Simulation summary

Within rVV10, FeS in P4/nmm is found to have an atomic volume of 16 Å³/atom. Experimentally, it has a volume of 17.03 Å³/atom (298 K, diffraction).